Calculated properties

WC gives a neutral Te interstitial in Cd2SeTe [P-4m2] (32-atom cell) a computed widest gap near the Fermi level of 0.285 eV and a computed gap between filled and empty levels of 0.285 eV.
Experiment gives undoped MgTe (F-43m) a band gap of 3.5 eV (quoted in the Experimental column of Table 1). HSE06 predicts that a neutral Te vacancy defect in magnesium telluride (MgTe) [#136] (32-atom supercell) has a computed widest gap near the Fermi level of 2.205 eV and a computed gap between filled and empty levels of 2.205 eV.
mBEEF gives Te substituting for Se (site 1 of 5) in Mg2Cd4SSe5 [Pm] (1 in 10) a computed widest gap near the Fermi level of 1.859 eV and a computed gap between filled and empty levels of 1.859 eV.
rVV10 predicts that an As atom occupying a S lattice site (site 3 of 4) in Hf<sub>3</sub>PtS<sub>8</sub> (hafnium platinum sulfide) [#12] (1 of 24 replaced) has a computed widest gap near the Fermi level of 0.391 eV and a computed gap between filled and empty levels of 0.021 eV.
LDA gives P substituting for O (site 2 of 3) in GeS2O8 [C2/m] (1 in 24) a computed widest gap near the Fermi level of 1.829 eV and a computed gap between filled and empty levels of 0.186 eV.
r2SCAN predicts that a Ge atom occupying an Al lattice site (site 3 of 3) in In<sub>2</sub>Ga<sub>2</sub>Al<sub>3</sub>N<sub>7</sub> (indium gallium aluminum nitride) [#8] (1 of 6 replaced) has a computed widest gap near the Fermi level of 1.319 eV and a computed gap between filled and empty levels of 0.000 eV.
CAM-B3LYP gives IrGeP [#31] (remark: doubtful) a computed widest gap near the Fermi level of 2.919 eV and a computed gap between filled and empty levels of 2.919 eV.
PBEsol predicts that neutral Sn on the Ti site in a sheet of ZrTiSnS<sub>6</sub> (zirconium titanium tin sulfide) (36-atom supercell) has a computed widest gap near the Fermi level of 0.606 eV and a computed gap between filled and empty levels of 0.606 eV.
HSE06 predicts that In<sub>4</sub>Al<sub>4</sub>PAs<sub>7</sub> [#160] has a computed widest gap near the Fermi level of 1.307 eV and a computed gap between filled and empty levels of 1.307 eV.
RS-DDH predicts that tetragonal magnesium orthotitanate has a computed widest gap near the Fermi level of 5.864 eV and a computed gap between filled and empty levels of 5.864 eV.
HSE06 gives a neutral Se vacancy in K2Na2SSe [P4mm] (48-atom cell) (remark: doubtful) a computed widest gap near the Fermi level of 2.146 eV and a computed gap between filled and empty levels of 1.345 eV.
HSE06 predicts that a Sb atom occupying a Sn lattice site in Ag<sub>2</sub>ZnSnS<sub>2</sub>Te<sub>2</sub> [#42] (1 of 4 replaced) has a computed widest gap near the Fermi level of 0.307 eV and a computed gap between filled and empty levels of 0.000 eV.
DD-r²SCANH gives an Al atom occupying a Zn lattice site in ZnTiSiO<sub>5</sub> [#9] (1 of 4 replaced) (remark: doubtful) a computed widest gap near the Fermi level of 3.224 eV.
HSE06 predicts that YInSe<sub>3</sub> (yttrium indium selenide) [#148] has a computed widest gap near the Fermi level of 2.083 eV and a computed gap between filled and empty levels of 2.083 eV.
LDA gives In<sub>6</sub>GaP<sub>7</sub> (indium gallium phosphide) [#44] a computed widest gap near the Fermi level of 0.538 eV and a computed gap between filled and empty levels of 0.538 eV.
As measured, SiO2 (amorphous) has a band gap of 9.3 eV (photoconductivity). HISS predicts that alpha-cristobalite silicon dioxide has a computed widest gap near the Fermi level of 8.387 eV and a computed gap between filled and empty levels of 8.387 eV.
In the lab, CdZn3O4 (alloy, P63mc) shows a band gap of 2.46 eV (film, near-band-edge luminescence). HSE06 gives a Ni atom occupying a Zn lattice site (site 2 of 2) in CdZn<sub>3</sub>O<sub>4</sub> (cadmium zinc oxide) [#25] (1 of 12 replaced) (remark: doubtful) a computed widest gap near the Fermi level of 1.247 eV.
HSE06 gives a neutral P vacancy defect (site 6 of 7) in Al<sub>6</sub>BP<sub>7</sub> [#160] (42-atom supercell) a computed widest gap near the Fermi level of 1.127 eV, a computed gap between filled and empty levels of 0.278 eV, a net spin moment of the cell of 1 μB and a largest spin moment on one atom of 0.219 μB.
LDA predicts that Zn4Se3Te [I-42m] has a computed widest gap near the Fermi level of 1.107 eV and a computed gap between filled and empty levels of 1.107 eV.
HSE06 gives an Ag atom occupying a Cd lattice site (next to 3 S and 1 Te) in Cd<sub>2</sub>Zn<sub>4</sub>S<sub>3</sub>Te<sub>3</sub> [#156] (1 of 8 replaced) (remark: doubtful) a computed widest gap near the Fermi level of 1.059 eV, a net spin moment of the cell of 0.000 μB and a largest spin moment on one atom of 0.000 μB.
r2SCAN gives a Mn atom occupying a Rh lattice site in InRhF<sub>6</sub> (indium rhodium fluoride) [#148] (1 of 4 replaced) a computed widest gap near the Fermi level of 1.544 eV and a computed gap between filled and empty levels of 0.000 eV.
In the lab, Pb3O4 (red lead, P42/mbc) shows a band gap of 2.14 eV. HISS gives lead(II,IV) oxide (Pb<sub>3</sub>O<sub>4</sub>) [#55] a computed widest gap near the Fermi level of 2.259 eV and a computed gap between filled and empty levels of 2.259 eV.
GW (G0W0@r²SCAN) predicts that neutral Cd on the Zn site (site 2 of 2) in MgCdZn<sub>4</sub>O<sub>6</sub> (magnesium cadmium zinc oxide) [#143] (36-atom supercell) has a computed widest gap near the Fermi level of 1.857 eV and a computed gap between filled and empty levels of 1.857 eV.
MS0 predicts that a Ga atom occupying a Mn lattice site in CsLiMnTe<sub>2</sub> (cesium lithium manganese telluride) [#119] (1 of 5 replaced) (remark: not the ground state) has a computed widest gap near the Fermi level of 0.591 eV and a computed gap between filled and empty levels of 0.493 eV.
HSE06 predicts that In substituting for Cd (site 1 of 2) in MgCdHgS3 [P3m1] (1 in 8) has a computed widest gap near the Fermi level of 1.013 eV and a computed gap between filled and empty levels of 0.000 eV.
HSE06 predicts that a neutral H vacancy defect in NaCaIrH<sub>6</sub> (sodium calcium iridium hydride) [#216] (72-atom supercell) has a computed widest gap near the Fermi level of 1.778 eV, a computed gap between filled and empty levels of 1.680 eV, a net spin moment of the cell of 1 μB and a largest spin moment on one atom of 0.132 μB.
HSE06 gives a neutral S vacancy defect (site 3 of 3) in MgZn<sub>3</sub>S<sub>3</sub>Te [#6] (32-atom supercell) a computed widest gap near the Fermi level of 1.900 eV and a computed gap between filled and empty levels of 1.900 eV.
HSE06 gives the Nb-Ir-Ga-Bi compound Nb<sub>2</sub>Ir<sub>2</sub>GaBi [#43] a computed widest gap near the Fermi level of 1.100 eV and a computed gap between filled and empty levels of 1.100 eV.
Measurements on Hg4BiS2Cl5 (P21) find a band gap of 2.52 eV (powder, diffuse reflectance). PBE0-1/3 gives Hg<sub>4</sub>BiS<sub>2</sub>Cl<sub>5</sub> [#4] a computed widest gap near the Fermi level of 4.501 eV and a computed gap between filled and empty levels of 4.501 eV.
Experimentally, BaTa2O6 (orthorhombic) has a band gap of 4.1 eV. r2SCAN gives barium metatantalate (BaTa<sub>2</sub>O<sub>6</sub>) [#123] a computed widest gap near the Fermi level of 2.697 eV and a computed gap between filled and empty levels of 2.697 eV.
As measured, undoped ZnS (4H, P63mc) has a band gap of 3.85 eV. r2SCAN gives a B atom occupying a Zn lattice site (site 2 of 2) in 4H-zinc sulphide [#186] (1 of 16 replaced) (remark: doubtful: the moment doesn't fit the electron count, so bands are partly filled on this k-mesh) a computed widest gap near the Fermi level of 2.061 eV and a computed gap between filled and empty levels of 0.000 eV.
mBEEF gives a Lu atom occupying a La lattice site (7-fold site) in La<sub>3</sub>BiO<sub>7</sub> (lanthanum bismuth oxide) [#63] (1 of 12 replaced) a computed widest gap near the Fermi level of 1.952 eV and a computed gap between filled and empty levels of 1.952 eV.